First-principles data

SrMnO2 [Pmmn, no. 59] was studied in r2SCAN+U, where its theoretical least direct gap equals 2.12 eV.
Within HSE, sodium metaborate [P21/c, no. 14] is found to have a theoretical least direct gap of 5.93 eV and a density of 2.08 g/cm³. Experimentally, NaBO2 (hexagonal, R-3c) has a density of 2.46 g/cm³ (293 K).
Within r2SCAN+U, K2FeF5 [C2/m, no. 12] is found to have a theoretical least direct gap of 4.01 eV.
YAgS2 [R3m, no. 160] was studied in HSE, where its theoretical least direct gap equals 3.34 eV.
Within HSE, Ta3As2O10F [C2, no. 5] is found to have a theoretical least direct gap of 4.30 eV.
Within HSE, LiCu3HfS4 [P-43m, no. 215] is found to have a theoretical least direct gap of 3.21 eV, a density of 4.69 g/cm³ and an energy above competing phases of 6 meV/atom.
Within HSE, sodium lanthanum oxide [Pnma, no. 62] is found to have a theoretical least direct gap of 5.57 eV.
Within r2SCAN+U, NiMnF4 [P2] is found to have a theoretical least direct gap of 3.49 eV.
Within HSE, Tl3Bi2O4Cl3 [P4/mmm, no. 123] is found to have a theoretical least direct gap of 2.86 eV.
Ni2RuSe6 [P21/c, no. 14] was studied in r²SCAN, where its theoretical least direct gap equals 0.37 eV.
manganese(II) iodide [Ibam, no. 72] was studied in r2SCAN+rVV10, where its theoretical least direct gap equals 3.15 eV. In the lab, MnI2 (P-3m1) shows a band gap of 4.4 eV (film, 1 layer, scanning tunnelling microscopy and spectroscopy).
AgAsS2 [Pc, no. 7] was studied in GGA-PBE, where its theoretical least direct gap equals 0.60 eV. In experiments on AgAsS2 (phase not stated), the smallest direct gap is 2.14 eV (293 K, photoconductivity spectral maximum).
BaMgHgAs2 [I-4m2, no. 119] was studied in HSE, where its theoretical least direct gap equals 0.51 eV.
NiFeOF3 [Pmn21, no. 31] was studied in r2SCAN+U, where its theoretical least direct gap equals 2.99 eV.
SrPb4S5 [R-3m, no. 166] was studied in HSE, where its theoretical least direct gap equals 1.26 eV.
BaB2O3F2 [P31m, no. 157] was studied in HSE, where its theoretical least direct gap equals 9.04 eV.
Within r2SCAN+U, Cs2MnO4 [Pnma] is found to have a theoretical least direct gap of 0.43 eV.
cesium lithium tungstate [F-43m, no. 216] was studied in r2SCAN+rVV10, where its theoretical least direct gap equals 4.88 eV.
Within HSE, AgBe2AlTe4 [I-4, no. 82] is found to have a theoretical least direct gap of 2.36 eV.
BOF [Pmn21] was studied in r2SCAN+D4, where its theoretical least direct gap equals 9.89 eV.
Within HSE, K3Mg2PbBi3 [P2/c, no. 13] is found to have a theoretical least direct gap of 0.69 eV.
Within HSE, TcCl2F2 [I-42m, no. 121] is found to have a theoretical least direct gap of 2.86 eV.
LiAc(SO4)2 [P-3m1, no. 164] was studied in HSE, where its theoretical least direct gap equals 7.35 eV.
Within HSE, Tl2Cu2ZrS4 [P42/mcm] is found to have a theoretical least direct gap of 2.40 eV.
Within HSE, K2Na13Bi5 [I4/mmm] is found to have a theoretical least direct gap of 0.25 eV.
TaTe2Cl6 [C2/m, no. 12] was studied in HSE, where its theoretical least direct gap equals 1.66 eV.
Within HSE, BaP2N4 [Ama2, no. 40] is found to have a theoretical least direct gap of 4.93 eV.
Within HSE, orthorhombic potassium thioantimonate is found to have a theoretical least direct gap of 3.40 eV.
PbHgF8 [C2/m, no. 12] was studied in HSE, where its theoretical least direct gap equals 2.07 eV.
K2AuAs [Cmcm, no. 63] was studied in HSE, where its theoretical least direct gap equals 1.57 eV.
Within HSE, BaCuNbSe4 [I-4, no. 82] is found to have a theoretical least direct gap of 2.47 eV.
mercury(II) bromide iodide [P213, no. 198] was studied in HSE, where its theoretical least direct gap equals 3.12 eV. Measurements on HgIBr (alloy, Cmc21) find a band gap of 2.7 eV (approximate absorption edge from UV-vis diffuse reflectance).